DFT results

Calculations on ThFe4Co intermetallic in P-6m2 with r2SCAN+DMFT at 600 K with a fixed double counting, paramagnetic, with an assumed rate for phonons yield a DMFT resistivity at 600 K of 81 uOhm cm.
Experimentally, Sr2YTaO6 (P21/c) has a band gap of 4.7 eV (powder, diffuse reflectance). Calculations on double perovskite Sr2YTaO6 with r2SCAN+rVV10 yield a calculated energy gap of 4.43 eV.